Simulation summary

Formula & Space group & Case & Method & Remark & Result & experimental value \\
\hline
CrCl$_3$ & C2/m, no. 12 & on the r2SCAN+U+rVV10 structure & PBEsol-1/2 & - & calculated energy gap 1.61 eV & optical gap = 3.1 eV (monoclinic layered, optical transmission) \\
KNb$_3$O$_8$ & Cmcm, no. 63 & - & r2SCAN0 & - & calculated energy gap 5.32 eV & band gap = 3.7 eV (powder) \\
δ3-MoN & - & - & revPBE+D3 & - & V/N 9.8 Å3/atom & volume = 10.01 Å³/atom (diffraction) \\
SrGeO3 & Pm-3m & - & HSEsol & - & ε(0) 19.1 & static permittivity = 100 (perovskite, approximate, powdered compact, capacitance at 100 kHz, decompressed high-pressure phase, far-IR reflectivity and capacitance) \\
SnNb$_2$O$_6$ & C2/c, no. 15 & - & r2SCAN0 & - & a-axis length 17.049 Å; lattice constant b 4.859 Å; lattice constant c 5.551 Å; beta 91.29 deg & SnNb2O6 (C2/c): a = 17.12 Å (film, 20 nm, X-ray diffraction, on the paper's own axes) \\
Ba$_2$V$_4$Te$_3$O$_{18}$ & C2/c, no. 15 & - & B3LYP & it relaxed far from the starting structure & heat of formation -2.26 eV per atom & - \\
C15 LuFe$_2$ & Fd$\bar{3}$m, no. 227 & - & PBE0 & - & Lu spin magnetic moment m$_s$ 0.55 μ_B; Fe spin magnetic moment m$_s$ 3.00 μ_B & ordered moment = 1.67 μB (for Fe, polarized neutron scattering) \\
rock-salt CsH & Fm$\bar{3}$m, no. 225 & - & DFT-PBE & - & V/N 33.3 Å3/atom & volume = 32.40 Å³/atom (diffraction) \\
CeAl$_2$ & Fd$\bar{3}$m, no. 227 & - & rVV10 & - & a-axis length 7.973 Å & a = 8.06 Å (C15 (Cu2Mg type), diffraction) \\
EuSe$_2$ & I4/mcm, no. 140 & - & DFT (r2SCAN) & - & V/N 25.9 Å3/atom & - \\
ErPdSb & F-43m & - & r2SCAN+rVV10 & - & V/N 22.8 Å3/atom & - \\
GaAs & - & - & DFT-PBE & - & calculated E$_g$^dir 0.17 eV & band gap = 1.4 eV (cubic, 298 K) \\
wurtzite ZnS & P6$_3$mc, no. 186 & - & DFT-PBEsol & - & a-axis length 3.782 Å; lattice constant c 6.206 Å & a = 3.82, c = 6.238 Å (wurtzite) \\
rhombohedral BiI$_3$ & - & on the r2SCAN+rVV10 structure & G₀W₀@HSE06 & - & calculated energy gap 3.66 eV & band gap = 1.73 eV (trigonal layered, bulk) \\
hexagonal La$_2$O$_3$ & P$\bar{3}$m1, no. 164 & - & revPBE+D3 & - & calculated E$_g$^dir 4.05 eV & La2O3 (C-form, Ia-3): optical gap = 5.6 eV (film, onset of strong absorption, UV absorption edge) \\
MgFe2O4 & Imma & - & hybrid DFT (HSE06) & - & calculated energy gap 2.72 eV & - \\
perovskite YTiO$_3$ & - & - & BLYP & - & stiffness matrix element C33 280 GPa; stiffness matrix element C44 65.1 GPa; stiffness matrix element C66 86.8 GPa & - \\
Ca$_2$Fe$_2$O$_5$ & Pnma, no. 62 & - & DFT (r2SCAN) & - & a-axis length 5.428 Å; lattice constant b 14.683 Å; lattice constant c 5.576 Å & a = 5.425, b = 14.784, c = 5.593 Å (300 K, diffraction, on the paper's own axes) \\
Bi$_2$MoO$_6$ & P2$_1$/c, no. 14 & - & HSEsol & - & a-axis length 17.122 Å; lattice constant b 22.329 Å; lattice constant c 5.562 Å; beta 90.63 deg & - \\
LiEuPSe$_4$ & Ama2, no. 40 & - & AM05 & - & a-axis length 9.679 Å; lattice constant b 9.785 Å; lattice constant c 7.320 Å & a = 10.559, b = 10.415, c = 6.492 Å (crystal structure refinement, on the paper's own axes) \\
LiSrBO$_3$ & P2$_1$/c, no. 14 & - & AM05 & - & V/N 11.8 Å3/atom & volume = 11.64 Å³/atom (diffraction) \\
NaCl-type UN & - & - & OFR2 & - & heat of formation -1.44 eV per atom & formation enthalpy = -288.9 kJ/mol (give or take 0.061, by oxide melt solution calorimetry) \\
ZnAs2 & P21/c & - & AM05 & - & calculated E$_g$^dir 0.30 eV & band gap = 0.9 eV (298 K) \\
Sc2Al & P63/mmc & - & BEEF-vdW & - & V/N 21.2 Å3/atom & - \\
alpha-GaF$_3$ & - & - & r2SCAN0 & - & a-axis length 4.950 Å; lattice constant c 12.999 Å & a = 5.012, c = 12.99 Å (293 K, diffraction) \\
beta-Ti$_3$Au & Pm$\bar{3}$n, no. 223 & - & hybrid DFT (HSE06) & in a magnetic state that probably isn't this functional's lowest, since another run in it finds one of lower formation energy & a-axis length 5.077 Å & a = 5.097 Å (A15) \\
L12 CrPt$_3$ & Pm$\bar{3}$m, no. 221 & - & HSEsol & - & a-axis length 3.872 Å & a = 3.874 Å (quoted Cr-Cr distance along the cube edge) \\
cubanite (CuFe$_2$S$_3$) & Pnma, no. 62 & - & vdW-DF3-opt2 & - & Fe spin magnetic moment m$_s$ 2.55 μ_B & ordered moment = 3.2 μB (orthorhombic cubanite, single crystal, for Fe, neutron diffraction) \\
YNi$_2$B$_2$C & I4/mmm, no. 139 & - & vdW-DF-cx & - & stiffness matrix element C33 280 GPa; stiffness matrix element C44 63.2 GPa; stiffness matrix element C66 136 GPa & C33 = 261 GPa (300 K, ultrasound), C44 = 64.3 GPa (77 K, ultrasonic phase method), C66 = 143 GPa (300 K, time of flight) \\
EuPO$_4$ & P2$_1$/c, no. 14 & - & PBE0 & - & calculated E$_g$^dir 3.78 eV & - \\
B1 PbS & - & - & optB88-vdW & - & bulk modulus K 56 GPa & bulk modulus = 58.6 GPa (galena, 298 K, adiabatic, from single-crystal constants) \\
RhGe & Pnma & - & BLYP & - & heat of formation -0.43 eV per atom & formation enthalpy = -113.8 kJ/mol, or -0.5897 eV/atom (direct synthesis calorimetry) \\